First-principles data

Task: estimate the r2SCAN+rVV10 result for ZrAu2 [I4/mmm].
Answer: density 14.50 g/cm³, energy above competing phases -36 meV/atom, cohesive energy 5.18 eV/atom and states at Fermi level 0.33 per eV per atom

Task: estimate the r2SCAN+rVV10 result for Ba2ZnGe2OS6 [P-421m].
Answer: volume 24.7 Å³/atom
In the lab, it shows a volume of 24.96 Å³/atom (diffraction).

Q: What does r2SCAN+rVV10 give for the (012) surface of Y4TlS2 [Cmcm]?
A: The work function is 3.68 eV.

Task: estimate the PET-MAD, in a cluster expansion on structures that the potential relaxed and DFT didn't result for Zr6CuBi2 [P-62m] (pair: Bi Cu) (remark: or higher).
Answer: disordering temperature by a learned potential's cluster expansion 4000 K and temperature of full disorder by a learned potential's cluster expansion 4000 K

Task: estimate the r2SCAN+rVV10 result for CuSn2Sb3 [Cc].
Answer: net magnetic moment 0.00 μB/atom

Task: estimate the r2SCAN+rVV10 result for alpha-Dy2S3 (remark: 4f moments left out).
Answer: net magnetic moment 0.00 μB/atom

Q: What does r2SCAN+rVV10 give for Zr3Al [Pm-3m]?
A: The density is 6.01 g/cm³, the energy above competing phases is -12 meV/atom, the cohesive energy is 5.73 eV/atom and the states at Fermi level is 0.67 per eV per atom.
Experiment gives it a density of 5.971 g/cm³ (X-ray density).

Q: What does r²SCAN give for Ir2Hg2B [Cmcm]?
A: The formation energy is 0.09 eV/atom.